CaTiF5 (C2/c): calculated and measured properties

Volume: calculated: DFT (PBEsol) 14.77 Å³/atom; N12 14.62 Å³/atom; HISS 14.99 Å³/atom; SevenNet-0+D3(BJ) (machine-learned potential) 15.1 Å³/atom; HSE06 hybrid DFT 15.07 Å³/atom; SevenNet-0 (machine-learned potential) 15.4 Å³/atom; r2SCAN+U 14.95 Å³/atom; DFT (PBE) 15.4 Å³/atom; r2SCAN+U+rVV10 14.8 Å³/atom; r2SCAN meta-GGA 14.89 Å³/atom; r2SCAN+D3(BJ) 14.76 Å³/atom; r2SCAN+rVV10 14.73 Å³/atom | lab: 14.94 Å³/atom (293 K, diffraction)